r²SCAN+D3(BJ) run on monoclinic Mo4Se3Te5 (Pm, no. 6), Te-site P (site 2 of 5), 20% P finished: unit-cell parameter a = 6.179 Å, length of lattice vector b = 3.395 Å, unit cell dimension c = 12.80 Å, average bond length at the dopant site (3 nearest neighbors) = 2.396 Å, volume change per atom = -6.306 %
DFT (r2SCAN) run on rutile ZnF2 finished: unit-cell parameter a = 4.703 Å, unit cell dimension c = 3.127 Å; vs observed: a = 4.705, c = 3.134 Å (diffraction)
DFT (r2SCAN) run on Al5PAs3Sb (P1) finished: unit-cell parameter a = 4.053 Å, length of lattice vector b = 5.730 Å, unit cell dimension c = 10.73 Å
PBE+D3(BJ) run on hexagonal WMo3Se8 (P-6m2, no. 187), Mo-site Ta (site 2 of 2), 1 in 9 finished: unit-cell parameter a = 3.291 Å, unit cell dimension c = 25.30 Å, average bond length at the dopant site (6 nearest neighbors) = 2.562 Å, volume change per atom = 0.333 %
DFT (LDA) run on monoclinic TaNb2VO10 (Pm, no. 6), O-site N (site 3 of 10), 10% N finished: unit-cell parameter a = 3.821 Å, length of lattice vector b = 3.813 Å, average bond length at the dopant site (3 nearest neighbors) = 1.983 Å, volume change per atom = 0.500 %
DFT (PBE) run on NbWAl10 (P312) finished: unit-cell parameter a = 4.951 Å, unit cell dimension c = 8.982 Å
rev-vdW-DF2 run on tetragonal SnF4 (I4/mmm, no. 139), F-site O (1-fold site), under +0.8% of biaxial strain in the (001) plane, 25% O finished: unit-cell parameter a = 4.157 Å, unit cell dimension c = 8.036 Å, average distance from the dopant site to its nearest neighbor = 1.979 Å, volume change per atom = 2.305 %
DFT (PBE) run on PtSb, thin film exposing the (10-10) face, about 11 Å thick finished: unit-cell parameter a = 4.227 Å, length of lattice vector b = 5.537 Å, mean nearest-neighbour (NN) spacing = 2.747 Å, geometric thickness (center to center of the outermost atoms) = 9.387 Å
DFT (PBEsol) run on orthorhombic RuVO4 (Cmmm, no. 65) finished: unit-cell parameter a = 6.519 Å, length of lattice vector b = 6.620 Å, unit cell dimension c = 2.749 Å, D_calc = 6.046 g/cm^3, mean nearest-neighbour (NN) spacing = 1.901 Å, shortest interatomic contact = 1.887 Å
DFT (PBE) run on hcp Al (P63/mmc, no. 194) finished: unit-cell parameter a = 2.855 Å, unit cell dimension c = 4.701 Å, D_calc = 2.701 g/cm^3, mean nearest-neighbour (NN) spacing = 2.855 Å, shortest interatomic contact = 2.855 Å; vs observed: Al (phase not stated): density 2.7 g/cm³ (4.2 K, 99.7% purity)
DFT (PBE) run on InGa4As5 (Cm) finished: unit-cell parameter a = 7.164 Å, length of lattice vector b = 4.139 Å, unit cell dimension c = 17.11 Å
DFT (r2SCAN) run on orthorhombic TaNbAsP (Imm2, no. 44), As-site Si, 1 in 9 finished: unit-cell parameter a = 3.365 Å, length of lattice vector b = 3.416 Å, unit cell dimension c = 11.56 Å, average bond length at the dopant site (6 nearest neighbors) = 2.591 Å, volume change per atom = -0.189 %